{"formula": "MoAsO₄", "sg": "P2₁/c", "xc": "r2SCAN+U", "cell volume per atom [Å³ per atom]": 14.1}
{"formula": "Co₂As₂O₇ (cobalt(II) pyroarsenate)", "sg": "Cc", "xc": "r2SCAN+U", "cell volume per atom [Å³ per atom]": 12.1, "expt.": "Co2As2O7 (P-1): volume = 11.81 Å³/atom (295 K, diffraction)"}
{"formula": "platinum scandium sulfide (PtSc₂S₄)", "sg": "P1̄", "xc": "r2SCAN+rVV10", "cell volume per atom [Å³ per atom]": 20.3}
{"formula": "Sr5La3Ga2V6O24", "sg": "Cm", "xc": "GGA-PBEsol", "cell volume per atom [Å³ per atom]": 11.3}
{"formula": "BaNi3Se4", "sg": "P6/mmm", "xc": "r²SCAN", "cell volume per atom [Å³ per atom]": 24.1}
{"formula": "Cu4AlP2", "sg": "R-3m", "xc": "r2SCAN+rVV10", "cell volume per atom [Å³ per atom]": 14.0}
{"formula": "molybdenum tin arsenide (MoSn₃As₆)", "sg": "P2₁", "case": "NM calculation", "xc": "r2SCAN+rVV10", "cell volume per atom [Å³ per atom]": 21.6}
{"formula": "cubic boron nitride", "xc": "r²SCAN", "cell volume per atom [Å³ per atom]": 5.9, "expt.": "volume = 5.91 Å³/atom (diffraction)"}
{"formula": "Pt3P4", "sg": "Pca21", "xc": "r2SCAN+rVV10", "cell volume per atom [Å³ per atom]": 15.9}
{"formula": "Th₈PaNi₁₈Ir₂₇ intermetallic", "sg": "P6/mmm", "xc": "r²SCAN", "cell volume per atom [Å³ per atom]": 16.0}
{"formula": "potassium copper antimonide (K₃CuSb₂)", "sg": "C2/c", "xc": "r²SCAN", "cell volume per atom [Å³ per atom]": 37.1}
{"formula": "Sn2GeO4", "sg": "Cc", "xc": "r2SCAN+rVV10", "cell volume per atom [Å³ per atom]": 16.3}
{"formula": "CoGeNS2", "sg": "P1", "xc": "r2SCAN+rVV10", "cell volume per atom [Å³ per atom]": 20.0}
{"formula": "Co₄Ni₄Pt intermetallic", "sg": "I4/mmm", "xc": "r²SCAN", "cell volume per atom [Å³ per atom]": 11.2}
{"formula": "Y4GaN5", "sg": "Pmn21", "xc": "r²SCAN", "cell volume per atom [Å³ per atom]": 14.1}
{"formula": "LuMnAl intermetallic", "sg": "Imma", "xc": "r²SCAN", "cell volume per atom [Å³ per atom]": 19.0}